DFT results

Ge3C (P2_1/m); DFT-r2SCAN; electronic density of states near the Fermi level (within about 0.2 eV): 0.154 states/eV per atom
nickel; EAM (force field); V/N: 11 Å³/atom; vs experiment: volume 10.94 Å³/atom (diffraction)
ZrSnO3 (Pm-3m); MACE-MPA-0 (machine-learned potential); K_0: 159 GPa
Sn2Pb2Au (Ccc2), biaxial ε_∥ = -1%, (001) plane; DFT-r2SCAN; unit-cell parameter a: 6.678 Å; lattice parameter b: 11.98 Å; c-axis lattice parameter: 6.820 Å; mass density: 10.34 g/cm3; mean nearest-neighbour distance: 2.926 Å; shortest center-to-vertex distance in the Au coordination polyhedron: 2.872 Å
Sc4AlN5 (Immm); r²SCAN+rVV10; harmonic mean of the directional hole effective masses: 0.382 m₀
PbMgSeTe (R3m); HSE03; calculated energy gap: 0.8 eV
Co2Ni2SiGe (P-6m2); DFT-r2SCAN; V/N: 11 Å³/atom
ordered GaAs0.5Sb0.5 (P-4m2), at a pressure of 2 GPa; PBE+D4; V/N: 25 Å³/atom
AlGaMgSe4 (I-4), at a pressure of 2 GPa; AM05; electron effective mass m*: 0.21 m₀
WGeO4 (Pnna); DFT-r2SCAN; unit-cell parameter a: 5.547 Å; lattice parameter b: 11.42 Å; c-axis lattice parameter: 4.987 Å; mass density: 6.740 g/cm3; mean nearest-neighbour distance: 1.866 Å; shortest W nearest-neighbor distance: 1.808 Å
AlBNAs (P-6m2); HSE06@PBE; calculated minimum direct energy gap: 1.305 eV
Li2MgSnGe2 (R3m); PET-OMat-S (machine-learned potential); formation energy: -0.2 eV/atom
yttrium metaborate (Ibam), under biaxial strain of +2.4% in the (100) plane, other dimensions fixed; DFT-r2SCAN; electron effective mass m*: 1.09 m₀
WS2 (P63/mmc), +3% biaxial strain in the (0001) plane; GFN1-xTB (tight binding); calculated minimum direct energy gap: 1.692 eV; vs experiment: unstrained WS2 (P63/mmc): smallest direct gap 1.98 eV (300 K, A exciton transition energy, exciton binding not added)
B2AlSb3 (P3m1); DFT-PBEsol; V/N: 21 Å³/atom
AgTe (P6_3mc); DFT (LDA); calculated energy gap: 0.0 eV; vs experiment: AgTe (orthorhombic, Pnma): band gap 0.73 eV
ordered Mg0.5Zn0.5O (Cm), +2% axial strain in the [100] direction; DFT-PBE; V/N: 12 Å³/atom
scandium aluminate (Cm); SevenNet-l3i5 (machine-learned potential); formation energy: -3.1 eV/atom
chalcopyrite magnesium silicon nitride (I-42d); revPBE; formation energy: -1.0 eV/atom
Sn3Si5C4Ge4 (Pm); PET-OMat-S (machine-learned potential); minimum optical phonon frequency ω_min at the Γ point (imaginary modes negative): -34.09 1/cm
TiSiC2 (P3m1), -2.4% axial strain in the [11-20] direction; PBE0; calculated minimum direct energy gap: 2.096 eV
Sn2NiCo (Pnnm); PET-OMat-S (machine-learned potential); minimum optical phonon frequency ω_min at the Γ point (imaginary modes negative): 61.42 1/cm
V2Cd2BaO8 (R-3); PBE+U; magnetization M: 0.0 μB per atom
ordered InSe0.75S0.25 (P3m1); r²SCAN+D3(BJ); electron effective mass m*: 0.13 m₀